PET-OMAD-S (machine-learned potential) run on ZrHfSiGe [Pm] finished: bulk modulus = 131 GPa
DFT (LDA) run on NiSi3P4 [I-42m], +1.5% strain applied along the [110] axis finished: a = 5.177 Å, cell length c = 10.24 Å, D_calc = 3.229 g/cm^3, avg. NN distance rNN = 2.182 Å, smallest first-neighbour distance of nickel = 2.133 Å, longest Ni–neighbour distance in the first coordination sphere = 2.135 Å [measured: unstrained NiSi3P4 (I-42m): a = 5.16, c = 10.35 Å]
DFT (PBE) run on PtSe2, 2D sheet finished: electron band mass = 0.29 m₀
DFT (PBEsol) run on CaLi2SiO4 [I-42m], pressure: 5 GPa finished: volume per atom = 9.7 Å^3/atom [measured: CaLi2SiO4 (I-42m) at ambient pressure: volume 10.33 Å³/atom (diffraction)]